First-principles data

Compound	Space group	System	Method	Result	experimental value
B₃FeMn	Cmcm	-	PBEsol+DMFT at 600 K with a fixed double counting	relative DMFT spectral weight of the magnetic ions at the poorer gap edge (taken as 0 for no gap or a gap set by a wide band) 0.00 %; mean long-time local moment on manganese in dynamical mean-field theory 1.47 Bohr magnetons	-
chalcopyrite AgAlSe₂	-	-	r2SCAN meta-GGA	E_f -0.74 eV per atom	-
Ag₂CdO₄Si	I-4	-	derived from DFT (r2SCAN)	E_g (r2SCAN starting point of G0W0) 0.23 eV	-
Ba3Ti2O6	I4/mmm	-	r2SCAN meta-GGA	rigidity modulus 59 GPa; Young's modulus E 150 GPa	-
(02-21)-oriented HfMgO₃ surface	R3c	-	r2SCAN meta-GGA	E_surf 1.99 J/m^2	-
MgO₆Ti₂Zn	R3	-	r2SCAN meta-GGA	K_0 186 GPa	-
Br₄K₂Te	I4/mmm	-	AFQMC on cohesion (with the RPA's size correction)	AFQMC cohesive energy 2.685 eV per atom; correlation fraction of the cohesive energy (E_coh^corr/E_coh) 42 %	-
(111)-oriented Ca₃Li₄N₆Si₂ surface	C2/m	-	r2SCAN meta-GGA	E_surf 1.16 J/m^2	-
RbInTe	Pnma	(100) surface	r2SCAN meta-GGA	E_surf 0.19 J/m^2	-
P₂SrZn₂	P-3m1	-	r2SCAN meta-GGA	rigidity modulus 47 GPa; Young's modulus E 115 GPa	-
Mg₂O₃V	C2/m	-	r2SCAN+U	highest magnetic moment on any atom 2.19 Bohr magnetons; saturation magnetisation μ_0M_s 0.00 T; energy of the lowest non-ferromagnetic order relative to the ferromagnetic state -202 meV per magnetic atom	-
Heusler MnRh₂Sn	Fm-3m	-	r2SCAN meta-GGA	V/N 15.3 A^3/atom	volume = 15.27 Å³/atom (diffraction)
Lu₂SSe₂	Immm	-	r2SCAN+rVV10	theoretical density 7.05 g/cm3; formation energy ΔE_cp relative to the most competing phases 29 meV atom⁻¹; cohesive energy 5.68 eV per atom	-
Ca₂MgO₃	P-3m1	-	r2SCAN meta-GGA	theoretical density 3.45 g/cm3; formation energy ΔE_cp relative to the most competing phases 80 meV atom⁻¹; cohesive energy 5.46 eV per atom	-
brunogeierite (Fe₂GeO₄)	-	start: HSE06	DFT (HSE06)	HSE06 generalized Kohn–Sham gap underlying the G₀W₀ calculation 2.17 eV	-
KCu2VS4	Ama2	-	r2SCAN meta-GGA	magnetic moment per atom 0.00 μB/atom	-